DFT results

In₂PdLi (Fm3̄m)
functional: DFT-PBEsol
N(E) within ~0.2 eV of E_F: 0.262 states/eV per atom
mean carrier speed at the Fermi energy: 10.41 10⁵ m/s

4H-ZnS, biaxial ε_∥ = +0.75%, (0001) plane
functional: PBEsol+U
m_e*: 0.17 m_0
lab value: unstrained ZnS (phase not stated): electron mass = 0.28 m_e (300 K)

WZrO₅ (I4mm), P = 6 GPa
functional: DFT-PBEsol
unit cell dimension a: 5.278 angstrom
lattice constant c: 9.347 angstrom
volumetric mass density: 4.529 g cm⁻³
avg. NN distance r_NN: 1.849 angstrom
min. Zr–1NN distance: 1.963 angstrom
maximum distance from Zr to its first-shell neighbors: 1.995 angstrom

Au3In2 (P-3m1)
functional: DFT-PBE
unit cell dimension a: 4.695 angstrom
lattice constant c: 5.762 angstrom
volumetric mass density: 12.39 g cm⁻³
avg. NN distance r_NN: 2.834 angstrom
min. In–1NN distance: 2.811 angstrom
maximum distance from In to its first-shell neighbors: 3.407 angstrom
lab value: a = 4.537, c = 5.659 Å (X-ray diffraction)

AlBN₂ (P3m1), P = 4 GPa
functional: PET-OMat-S (machine-learned potential)
average volume per atom: 8.2 A^3/atom

ZnCd₂S₂Se (Imm2), uniaxially strained by -3.6% along [010], zero transverse strain
functional: DFT-PBEsol
elastic strain energy: 10.51 meV per atom
uniaxial stress (tension positive): -3.688 GPa

B2 AgMg
functional: DFT-PBE
remark: without LO-TO splitting
highest-frequency Γ mode without LO–TO splitting: 195 1/cm

pre-perovskite TiPbO₃ (I4/m), biaxially strained by -2.25% in the (110) plane, cell otherwise fixed
functional: PBE0
calculated electronic band gap: 4.45 eV

AgMo₅ (P2/m), +1% axial strain in the [001] direction
functional: EAM (force field)
average volume per atom: 16.2 A^3/atom

CoFeMo₄B₄ (P4/m), biaxial ε_∥ = +1%, (110) plane
functional: revPBE
magnetization M: 0.20 μB/atom

ordered In₀.₅Ga₀.₅N (P3m1), biaxial ε_∥ = -1.5%, (112̄0) plane
functional: DFT-PBEsol
elastic strain energy: 5.625 meV per atom
average in-plane stress (σ_xx + σ_yy)/2 (tensile > 0): -4.351 GPa

cubic TiO₂ (Fm3̄m)
functional: DFT-r2SCAN
remark: doubtful: it includes the strain energy of another functional's geometry
formation energy: -3.09 eV/atom
lab value: TiO2 (phase not stated): formation enthalpy = -944.7 kJ/mol (298 K)

ordered TiPtGe₀.₅Si₀.₅ (R3m), biaxial ε_∥ = +2%, (112̄0) plane
functional: PBE0
calculated direct gap E_g,dir: 2.596 eV

ordered Mg₀.₅Zn₀.₅S₀.₂₅Te₀.₇₅ (Pm), biaxial ε_∥ = +1.6%, (001) plane
functional: PET-OMAD-S (machine-learned potential)
average volume per atom: 28.5 A^3/atom

Ga₂Sr (P6/mmm)
functional: optB88-vdW
N(E) within ~0.2 eV of E_F: 0.462 states/eV per atom
mean carrier speed at the Fermi energy: 5.406 10⁵ m/s

ScN (P6̄m2)
functional: rev-vdW-DF2
energy relative to the rock-salt phase: 529.5 meV per atom

Ge₃Hf₃N₈ (Imm2)
functional: PET-MAD-S 1.6 (machine-learned potential)
B_0: 182 GPa

Heusler Co₂MnSi, same cell size and shape as MnCo₂Ge
functional: WC
magnetization M: 1.25 μB/atom
lab value: unstrained Co2MnSi (Heusler L2_1, Fm-3m): saturation moment per atom = 1.25 μB (low temperature magnetometry)

VTa₂CN₂ (P3m1), same cell size and shape as Ta₂NbCN₂
functional: MS2
N(E) within ~0.2 eV of E_F: 0.518 states/eV per atom

Ni₃Pd (Cmmm), -0.5% axial strain in the [001] direction
functional: MEAM (force field)
average volume per atom: 12.1 A^3/atom

fcc Fe (Fm3̄m)
functional: DFT-PBE
remark: not the ground state
N(E) within ~0.2 eV of E_F: 1.479 states/eV per atom
mean carrier speed at the Fermi energy: 3.750 10⁵ m/s
near-E_F spin polarization: 15.54 %
Hill shear modulus: 138.7 GPa
VRH Young's modulus: 340.9 GPa
elastic stiffness c11: 333.8 GPa
lab value: Young's modulus = 120 GPa (austenite (fcc), 1185 K, dynamic technique), C11 = 154 GPa (fcc, 1428 K); Fe (Im-3m): shear modulus = 81.6 GPa (293 K)

GaAlB2N4 (Amm2), +2% uniaxial strain along [100]
functional: vdW-DF-cx
calculated direct gap E_g,dir: 3.149 eV

Sn₂GeTe₃S₂Se (P3m1)
functional: DFT-HSE06
calculated electronic band gap: 0.00 eV

VYO₃ (Imma), -2% axial strain in the [010] direction
functional: DFT-PBEsol
maximum distance from O to its first-shell neighbors: 2.203 angstrom
average strain perpendicular to the loading direction: 0.522 %